Calculated properties

1. Mg3GeO5 (R-3m): r2SCAN volume 10 Å³/atom
2. rhombohedral CaCuZnMnSe₄ (#160): r2SCAN volume 23 Å³/atom
3. tetragonal PtSnO₄ (#109), no spin: r2SCAN+rVV10 volume 11 Å³/atom
4. tetragonal HfB₄C₂ (#139): r2SCAN volume 8 Å³/atom
5. cubic ScRh₂ (#227): r2SCAN volume 16 Å³/atom
6. monoclinic Cu₂ZnNiO₅ (#12): r2SCAN+U volume 10 Å³/atom
7. NiCr2ZrO6 (Pna21): r2SCAN+U volume 11 Å³/atom
8. hexagonal La₃Pt₂CuAu₃ (#189): r2SCAN volume 22 Å³/atom
9. orthorhombic VCrMn₄Co₆B₆ (#38): r2SCAN volume 9 Å³/atom
10. WN (P63/mmc): r2SCAN volume 10 Å³/atom [experimental value: WN (P-6m2): volume = 10.23 Å³/atom (diffraction)]
11. hexagonal Zr₃MoN₅ (#193): r2SCAN volume 11 Å³/atom
12. Cs2TiO3 (Cmcm): r2SCAN+U volume 23 Å³/atom